First-principles data

Ba3HfZr2O9 (Cmmm), +3% biaxial strain in the (001) plane; PBE (remark: doubtful); directionally averaged hole effective mass (harmonic mean): 1.215 mₑ
Fe2Se3O9 (P63/m), +3% uniaxial strain along [0001]; r2SCAN (remark: not the ground state); average lateral strain: -0.635 %
LaCuNCl (R3m, #160); MS2; calculated VBM–CBM gap: 2.25 eV
gallium(III) arsenide; PBE; volume: 23.8 Å^3/atom; vs measured: volume 22.59 Å³/atom (diffraction)
MgCd2Zn3O6 (P3m1, #156); PET-OMat-S (machine-learned potential); bulk modulus: 108 GPa
In2GeSiO7 (Cm, #8), +1.2% biaxial strain in the (010) plane; PBE0@PBE; calculated VBM–CBM gap: 4.63 eV
ordered PbSe0.5Te0.5 (R-3m, #166); PBE; ΔE_f: -0.48 eV/atom
HfZrTaO6 (P3m1), +3.38% shear strain between [11-20] and [0001]; PBE; mean NN distance: 2.168 Å; shortest Hf–neighbor distance in the first coordination shell: 2.176 Å; longest Hf–neighbour distance in the first coordination sphere: 2.214 Å